K3BaSbTe (space group Pmmn, orthorhombic) / r2SCAN+rVV10 / degree of cancellation of the positive thermal expansivity contribution by negative-γ phonon modes at T = 300 K (r2SCAN meta-GGA): 0.0 % / adiabatic temperature rise per unit pressure at 300 K from dispersion-corrected r2SCAN: 25.1 K/GPa
KBeBO3 (space group P6_3/m, hexagonal) / r2SCAN, of the electrons alone, at long wavelengths / Δn: 0.097 / refractive index: 1.562
LuHfO3F (space group P2_1, monoclinic) / HSE06 hybrid DFT / calculated minimum direct band gap: 5.93 eV
Ti(SeO3)(SeO4) (space group P3, trigonal) / r2SCAN+rVV10 / frequency of the lowest-lying optical mode: 95 cm⁻¹ / highest zone-centre vibrational frequency including the LO shift: 992 cm⁻¹ / total width of the hyperbolic bands: 372 cm⁻¹ / lowest polar phonon frequency: 95 cm⁻¹
YTa3Te3 (space group P6_3/m, hexagonal), element: Te / a learned potential, harmonic, on a structure that the potential relaxed and DFT didn't / frequency of the softest zone-centre optic mode with a machine-learning interatomic potential (negative when imaginary): -26 cm⁻¹ / highest zone-centre mode wavenumber from an ML force field neglecting LO/TO splitting: 185 cm⁻¹ / lowest vibrational wavenumber among modes that double the unit cell (machine-learned force field, negative when imaginary): -17 cm⁻¹ / frequency of the most unstable phonon mode with a machine-learned interatomic potential (negative, or 0 if all modes are stable): -26 cm⁻¹ / highest phonon frequency from a machine-learned interatomic potential: 201 cm⁻¹
NiSi2P2 (space group P2_1/c, monoclinic) / r2SCAN+rVV10 / mass density: 3.92 g/cm³ / decomposition energy ΔE_d (compound minus competing phases): 185 meV/atom / cohesive energy per atom: 4.48 eV atom⁻¹ / N(E_F): 0.28 per eV per atom
La2CdH2 (space group I4/mmm, tetragonal) / DFT (PBEsol) / minimum eigenvalue of the electron-phonon resistivity tensor ρ_e-ph at 300 K: 37.51 micro-ohm cm / ρ_max/ρ_min over crystal directions: 3.09 / electrical resistivity of a square nanowire 8 nm wide at 300 K: 50.8 micro-ohm cm
TlCaBr3 (space group Cmcm) / r2SCAN meta-GGA / formation energy: -1.80 eV atom⁻¹
CsHgScI6 (space group I-4) / r2SCAN+rVV10 / effective hole mass m_h* along the direction of largest mass: 3.38 mₑ / vertical energy spacing from the valence band edge to the next band below: 0.00 eV / smallest splitting between the lowest and next conduction bands near the conduction band minimum: 1.52 eV / closest approach in energy of the top valence band to the next lower band around the VBM: 0.00 eV
NaLiZnTe2 (space group P3m1, trigonal) / r2SCAN+rVV10 / static ε_r: 10.9
La2PI2 (space group P-3m1, trigonal) / r2SCAN+rVV10 / mass density: 5.29 g/cm³ / decomposition energy ΔE_d (compound minus competing phases): -53 meV/atom / cohesive energy per atom: 4.81 eV atom⁻¹ / N(E_F): 0.35 per eV per atom
Ti2MoAl (space group Fm-3m, cubic) / linear response in PBEsol / EPC constant λ: 0.42
Zr3Pd (space group P4/mmm, tetragonal) / DFT (PBE) / formation energy: -0.36 eV atom⁻¹
dolomite-type MgSn(BO3)2 / r2SCAN meta-GGA / cell volume per atom: 9.6 Å³/atom [measured: volume = 9.55 Å³/atom (diffraction)]
YCuTe2 (space group P63mc) / derived from a calculation of effective masses (r2SCAN on HSE06's structure, without spin-orbit coupling) / n-type Fermi surface complexity factor N_v*K*: 5.4
InTeI (space group P2_1/c, monoclinic) / r2SCAN+rVV10, averaged at 300 K / mean hole effective mass m_h*: 1.12 mₑ
Ba2Si3O8 (space group P21/c) / r2SCAN meta-GGA / calculated minimum direct band gap: 5.22 eV
PtTeI (space group P4_2/mmc, tetragonal) / r2SCAN+rVV10 / net magnetic moment μ: 0.00 Bohr magnetons per atom
LiYPb (space group P-6m2, hexagonal) / phonons alone in r2SCAN, at 300 K / electron λ_mfp (300 K, r2SCAN): 8.1 nm
Cs2AlH5 (space group P4/mmm, tetragonal) / r2SCAN meta-GGA / mass density: 3.11 g/cm³ / decomposition energy ΔE_d (compound minus competing phases): 9 meV/atom / cohesive energy per atom: 2.40 eV atom⁻¹
BaMgBiCl (space group P4/nmm, tetragonal) / r2SCAN+rVV10 / cell volume per atom: 31.0 Å³/atom
TiNb16Cu (space group P-31m, trigonal) / r2SCAN meta-GGA / mass density: 8.36 g/cm³ / cohesive energy per atom: 6.14 eV atom⁻¹ / N(E_F): 1.201 per eV per atom
NaLiPb2F6 (space group R3) / HSE06 hybrid DFT / calculated energy gap: 5.80 eV
LuBr3 (space group R-3, rhombohedral) / optB86b-vdW / formation energy: -1.85 eV atom⁻¹